KZn₂BO₃Cl₂ (R32), +1.5% biaxial strain in the (0001) plane; r²SCAN (remark: without LO-TO splitting); ω_max(Γ): 1243 1/cm
AlCd (P3̄m1), 4 + 4 superlattice; r²SCAN; calculated E_g: 0.00 eV
Pb2Ge7Si3 (P3m1); r²SCAN (remark: without LO-TO splitting); ω_max(Γ): 443 1/cm
Ag₂HgGeS₃Te (Cm), -1.5% biaxial strain in the (001) plane; r²SCAN (remark: without LO-TO splitting); ω_max(Γ): 373 1/cm
Au₂InSn₇ (P1); r²SCAN; density of states within about 0.4 eV of the Fermi energy: 0.388 states/eV per atom; highest Γ-point phonon frequency of the simulation cell: 135.2 1/cm
ZnAl₂Se₄ (I4̄2m); r²SCAN; calculated minimum direct band gap: 2.694 eV; vs lab value: ZnAl2Se4 (I-4): band gap = 3.52 eV (13 K, optical energy gap)
LiAgCu (P3m1); GGA-PBEsol; bulk resistivity at room temperature: 6.2 μΩ cm
AgCuHgGeS₄ (I4̄), on the lattice of AgCuHgSnS4; HSE; calculated E_g: 0.97 eV